{"formula": "1T-tantalum disulphide", "xc": "rev-vdW-DF2", "enthalpy of formation [eV per atom]": -1.11, "expt.": "TaS2 (P63/mmc): formation enthalpy -354 kJ/mol (powder, Kubaschewski's thermochemical tables)"}